Simulation summary

CuInS2 in P63/mmc; PBEsol (remark: doubtful); m_e* 0.33 m_e [experiment: CuInS2 (I-42d): electron mass 0.16 m_e]